tetragonal Mg3BeO4 (I-42m); DFT (r2SCAN) (remark: doubtful); hole effective mass mh* harmonically averaged over directions: 1.159 m0
tetragonal ZnMgO2 (I4_1/amd), at 2.5 GPa; hybrid DFT (HSE06); calculated lowest direct bandgap: 4.973 eV [experiment: ZnMgO2 (alloy, P63mc): band gap = 4.5 eV (film)]